First-principles data

Task: estimate the r2SCAN+rVV10 result for Cu2GeTe2S (Imm2).
Answer: average volume per atom 23.4 A^3/atom

Task: estimate the a constant relaxation time in r2SCAN with spin-orbit coupling result for RuGa3 (P42/mnm) (temperature: 300, doping: 20).
Answer: Seebeck coefficient at 300 K and an electron concentration of 10²⁰ cm⁻³ in the constant relaxation time approximation -163 μV K⁻¹ and constant-relaxation-time thermoelectric power for 10²⁰ holes/cm³ at 300 K 118 μV K⁻¹

Task: estimate the r2SCAN result for Gd2Si2O7 (P-1).
Answer: bulk modulus B_0 136 GPa

Q: What does r2SCAN give for Al2Ge2O7 (C2/c)?
A: The STH level depth is 2.94 eV, the self-trapped hole (STH) binding energy is 1.00 eV and the STH level depth on oxygen is 2.94 eV.

Experiment gives TeSe4 (amorphous) an optical gap of 1.48 eV (film, 298 K, Tauc plot). Experiment gives Te0.2Se0.8 (alloy, P3121) a band gap of 1.53 eV (film, transmittance and reflectance).
Q: What does HSE06 give for TeSe4 (Cc)?
A: The calculated minimum direct energy gap is 1.31 eV and the calculated SOC-corrected band gap is 1.11 eV.

Task: estimate the HSE06 result for SrAg2GeSe4 (I222).
Answer: enthalpy of formation -0.79 eV per atom

Q: What does r2SCAN+rVV10 give for PrAsO3 (P21/m)?
A: The theoretical density is 6.43 g/cc and the decomposition energy (negative if stable) is -46 meV per atom.

Q: What does r2SCAN give for Ta2Ge (Pnma)?
A: The elastic shear modulus is 108 GPa and the Young's modulus is 277 GPa.